With DFT-HSE06, we obtain for Zn₅HgSe₃Te₃ in P3m1 a calculated band gap Eg of 1.17 eV.
With HISS, we obtain for Sr₂TiOsO₆ in Fm3̄m a calculated band gap Eg of 0.00 eV.
Calculations on Ga₅AlP₅As in P3m1 with RS-DDH yield a calculated band gap Eg of 1.73 eV.
With evGW0@r²SCAN, we obtain for HgMg₄Se₂Te₃ in R3m (-1.6% uniaxial strain parallel to [112̄0]) a calculated band gap Eg of 1.78 eV.
Calculations on Ti₂Cu₃ in I4/mmm (+1% biaxial strain parallel to (001), zero out-of-plane strain) with DFT-HSE06 yield a calculated band gap Eg of 0.00 eV.
With GAM, we obtain for Na₃CrH₆ in C2/m a calculated band gap Eg of 2.30 eV.
Calculations on Cd₅S₂Se₂Te in P1 with DFT-HSE06 yield a calculated band gap Eg of 0.38 eV.
Calculations on C₆H₁₂N₂O₄ in P1̄ (P = 1 GPa) with LC-ωPBE yield a calculated band gap Eg of 10.45 eV.
With GW (G0W0 from PBEsol), we obtain for Rb₃NbO₄ in I4̄2m (biaxially strained by +4.5% in the (100) plane) a calculated band gap Eg of 4.91 eV.
Calculations on Ga8Te5Se3 in Pm (Pm order with 36% unlike pairs) with rev-vdW-DF2 yield a calculated band gap Eg of 0.27 eV.
With HISS, we obtain for WCo₄NiSi₉ in R3m a calculated band gap Eg of 0.00 eV.
With r²SCAN+D3(BJ), we obtain for C₁₈H₈N₄Te₂ in C2/m a calculated band gap Eg of 0.00 eV.
With HSE06+D3(BJ), we obtain for AsSb in P2₁/m a calculated band gap Eg of 0.00 eV. Measurements on AsSb (R3m) find a band gap of 0 eV (metallic, no gap).
With DFT-HSE06, we obtain for Nb₆MnMg in Pm3̄ (fixed Nb₆MnAl cell) a calculated band gap Eg of 0.00 eV.
With DFT-HSE06, we obtain for Y3PbC in Pm-3m (-0.8% biaxial strain in the (110) plane) a calculated band gap Eg of 0.00 eV.
Calculations on YLu₂Sc₃Pd₆ in Immm (-0.5% uniaxial strain parallel to [001]) with BEEF-vdW yield a calculated band gap Eg of 0.00 eV.
With r²SCAN0, we obtain for rosiaite-type PbSb₂O₆ a calculated band gap Eg of 4.40 eV. As measured, it has a band gap of 3.54 eV (powder, UV-vis diffuse reflectance).
With DD-RSH-CAM, we obtain for MgV₂O₂F₈ in C2/m (P = 1 GPa) a calculated band gap Eg of 9.30 eV.
Calculations on RuIrNi₂Al₄ in Pmm2 with DFT (LDA) yield a calculated band gap Eg of 0.00 eV.
With DFT-HSE06, we obtain for Ti₃Se₄ in C2/m (remark: doubtful) a calculated band gap Eg of 0.00 eV. In the lab, it shows a band gap of 0 eV (metallic, no gap).
Calculations on Sn₅Si₃ in P4̄m2 (+1.12% [110]/[001] shear strain) with DFT-PBEsol yield a calculated band gap Eg of 0.00 eV.
Calculations on W₅AlN₆ in P3m1 with rev-vdW-DF2 yield a calculated band gap Eg of 0.00 eV.
With DFT-HSE06, we obtain for Ba₂AsBr in R3̄m a calculated band gap Eg of 1.90 eV.
With PBEsol+SOC, we obtain for UPb₃ in P4/mmm a calculated band gap Eg of 0.00 eV. As measured, UPb3 (Pm-3m) has a band gap of 0 eV (a metal, no gap).